First-principles data

Crystal, Symmetry, Case, Method, Remark, Result, experimental value
NbCrN, P4/nmm, "+1.6% biaxial strain in the (100) plane, other dimensions held", r²SCAN, -, DOS near EF (about ±0.2 eV) 0.375 states/eV per atom; E_strained − E_unstrained 11.35 meV atom⁻¹; mean in-plane stress (negative in compression) 10.06 GPa, -
CrTe2, No. 58, +1% biaxial strain parallel to (001), MACE-MPA-0 (machine-learned potential), not the ground state, volume per atom 26.0 A^3/atom, -
YLu5Ru4Ni2, No. 139, -, BEEF-vdW, -, volume per atom 18.9 A^3/atom, -
CuAgCdGeSe2Te2, No. 1, -2% strain applied along the [010] axis, r²SCAN, -, volume per atom 27.3 A^3/atom, -
Mn3Si, No. 223, under 6 GPa, r²SCAN, -, calculated VBM–CBM gap 0.00 eV, "Mn3Si (Fm-3m) at ambient pressure: band gap = 0 eV (a metal, no gap)"
LiAlW2O8, No. 164, -, GGA-PBEsol, -, optical constant n at 193 nm 2.256; optical extinction coefficient at a wavelength of 193 nm 0.836; polarization-averaged long-wavelength refractive index 1.850; optical anisotropy Δn (ne − no) -0.078, -
Li2MgNi3H9, P-3m1, +1.5% biaxial strain in the (0001) plane, GGA-PBEsol, -, volume per atom 6.9 A^3/atom, -
ordered SrAuP0.5As0.5, No. 187, -, GAM, -, ΔHf -0.55 eV/atom, -